## La3Lu3MoSb2 (space group P-62m, hexagonal)
r2SCAN meta-GGA results
remark: the magnetic order is undecided
total magnetic moment per atom: 0.0 μ_B/atom

## WSi3 (space group Cmcm, orthorhombic)
r2SCAN meta-GGA results
mass density: 7.87 g/cm3
formation energy with respect to competing phases: 301 meV/atom
cohesion energy: 5.43 eV/atom
density of states at the Fermi level: 0.32 per eV per atom

## Ni2B (space group Cmce), (311) surface, no spin
r2SCAN meta-GGA results
work function: 4.9 eV

## KPd4Se2Cl4 (space group P-42m, tetragonal), (001) slab, slab: large
the study of adsorption in BEEF-vdW (on RPBE's structures) results
BEEF-vdW ensemble uncertainty in the O adsorption energy: 0.10 eV
σ(E_ads) of OOH from the BEEF-vdW ensemble: 0.31 eV
BEEF-vdW ensemble uncertainty in the adsorption energy difference between O and OOH: 0.22 eV

## Co8OsO4(SO4)7 (space group P1)
r2SCAN+U results
remark: the magnetic order is undecided
total magnetic moment per atom: 0.1 μ_B/atom

## Fe2RhAu2 (space group I4/mmm)
r2SCAN meta-GGA results
mass density: 13.51 g/cm3
cohesion energy: 4.33 eV/atom
density of states at the Fermi level: 0.664 per eV per atom

## Pb4Mg2Nb3SbO20 (space group Amm2, orthorhombic)
r2SCAN meta-GGA results
mass density: 7.05 g/cm3
formation energy with respect to competing phases: 77 meV/atom
cohesion energy: 5.03 eV/atom

## Y3RhSn2 (space group Pnma, orthorhombic)
r2SCAN meta-GGA results
remark: the magnetic order is undecided
total magnetic moment per atom: 0.1 μ_B/atom

## Ag3Mg2AsO6 (space group P3_112, trigonal)
r2SCAN meta-GGA results
mean atomic volume: 12 Å³ per atom

## CaLa2HfO6 (space group P21/c)
a hybrid's calculation of manganese's light (HSE06 ΔSCF on r2SCAN+U's structure, scaled to measurement) results
emission energy E_em of Mn²⁺: 1.91 eV

## LaSbTe (space group P4/nmm, tetragonal)
r2SCAN+D4 results
mean atomic volume: 31 Å³ per atom

## BaZr8Te9 (space group P-6m2, hexagonal)
r2SCAN meta-GGA results
mean atomic volume: 26 Å³ per atom